Calculated properties

When HfTiGe2Si2 (space group C2) is calculated with SevenNet-l3i5 (machine-learned potential), the bulk modulus B_0 is 109 GPa.
We ran SCAN on Au4In4SnSb3 (gold indium tin antimonide) (space group Amm2) and found that its calculated E_g is 0.0 eV.
We ran PET-OMat-S (machine-learned potential) on Ru2N (ruthenium nitride) (space group R-3m) and found that its enthalpy of formation is 0.5 eV atom⁻¹.
We ran HSE06@PBE on the (101) face of YOCl (yttrium oxychloride) (space group P4/nmm) (6.6 Å film) and found that its calculated E_g is 5.9 eV.
We ran GGA-PBE on the neutral Zr_Hf defect in ordered Hf0.5Zr0.5C (space group P4/mmm) (32-atom cell, from the pure elements) and found that its defect formation enthalpy ΔH_f is 0.2 eV.
When S substituting for P (next to 1 Al and 3 B) in Al3B2P5 (space group Cm) (1 in 15) is calculated with GGA-PBEsol (remark: doubtful: it includes the strain energy of another functional's geometry), the substitution energy is 0.5 eV.
When the (100) surface of Ge2Sb2Te5 (space group P-1) (10.2 Å film) is calculated with GGA-PBEsol, the average nearest-neighbor distance ⟨d_NN⟩ is 2.791 Å, the slab thickness between the outermost nuclei is 8.941 Å and the minimum interatomic distance is 2.744 Å.
When the Mn_Hf defect in MoSi2-type Hf2Cu (space group I4/mmm) (1 in 18) is calculated with PET-OMat-S (machine-learned potential), the substitution energy is 1.1 eV.
We ran GGA-PBE on TiWO5 (titanium tungsten oxide) (space group Pmn21) (remark: without LO-TO splitting) and found that its highest optical phonon frequency at Γ is 956 1/cm.
When the (110) face of TiNbSi4 (titanium niobium silicide) (space group F222) (6.2 Å film) is calculated with GGA-PBEsol, the electronic DOS in a window of about ±0.2 eV centered on the Fermi energy is 0.657 states/eV per atom.
We ran GGA-PBEsol on the (10-10) face of delta-AuSn (space group P63/mmc) (7.5 Å film) and found that its surface energy is 0.7 J/m2.
When AuCuFe2Bi2 (space group P-4m2) is calculated with GGA-PBE, the net spin moment is 0.8 μ_B/atom.
When a free-standing 2D crystal of AlSe (aluminum monoselenide) (space group C2/m) (2 layers) is calculated with rev-vdW-DF2, the EA is 3.7 eV.
When the (110) face of intermetallic Ni2AuSn (space group Fm-3m) (4.3 Å film) is calculated with GGA-PBE (remark: doubtful: it includes the strain energy of another functional's geometry), the surface energy is 0.9 J/m2.
We ran GGA-PBEsol on Ti substituting for Ta (site 1 of 3) in Ta3NbN4O4 (space group Cm) (1 in 12) and found that its total spin moment per cell is 0.994 μ_B and its largest local magnetic moment (spin contribution) is 0.092 μ_B.
In experiments on ZnSe (F-43m), the surface energy is 0.6 J/m² ((110) face, fracture energy, fracture experiments). When the (10-10) face of hexagonal zinc selenide (6.9 Å film) is calculated with PBE+U (remark: doubtful: it includes the strain energy of another functional's geometry), the surface energy is 0.3 J/m2.
We ran PBE+D3(BJ) on P substituting for S (next to 3 Hf) in Hf3ZrS4Se4 (space group P3m1) (1 in 12) and found that its unit-cell parameter a is 7.310 Å, its c lattice constant is 5.888 Å, its average bond length at the dopant site (3 nearest neighbors) is 2.528 Å and its relative change in volume per atom is -1.102 %.
When a free-standing 2D crystal of FeNbSe4 (iron niobium selenide) (space group Cm) (3 layers) is calculated with PBE+D3(BJ) (remark: doubtful), the density of states at the Fermi energy is 0.305 states/eV per atom.
We ran DFT-LDA on the (11-20) face of InGaAl2N4 (indium gallium aluminum nitride) (space group P3m1) (6.5 Å film) and found that its ionization potential (IP) is 5.9 eV.
We ran GGA-PBEsol on a free-standing 2D crystal of PtSSe and found that its unit-cell parameter a is 3.614 Å and its vertical height h between the lowest and highest atoms is 2.519 Å.
When TiGeSi2N4O2 (space group P1) is calculated with GGA-PBEsol, the ρ is 3.254 g/cm³, the average nearest-neighbor distance ⟨d_NN⟩ is 1.704 Å, the unit-cell parameter a is 5.058 Å, the unit cell dimension b is 5.474 Å, the c lattice constant is 5.495 Å and the mean separation ⟨d⟩ between titanium and its 4 closest neighbors is 1.879 Å.
Experiment gives MoSSe (Janus 1H monolayer, P3m1) an optical gap of 1.75 eV (monolayer, 77 K, photoluminescence). We ran DFT-LDA on a sheet of 3R-MoSSe (space group R3m) (3 layers) (remark: doubtful: the gap is so narrow that the bands may be crossed or inverted) and found that its calculated E_g is 0.1 eV.
When the Bi_Sb defect (6-fold site) in GeSb4Te4 (space group P-3m1) (1 in 16) is calculated with revPBE (remark: doubtful: it includes the strain energy of another functional's geometry), the substitution energy is -0.3 eV.
When the (010) face of HfZr5N6 (hafnium zirconium nitride) (space group C2/m) (9.6 Å film) is calculated with GGA-PBEsol, the surface energy is 2.8 J/m2.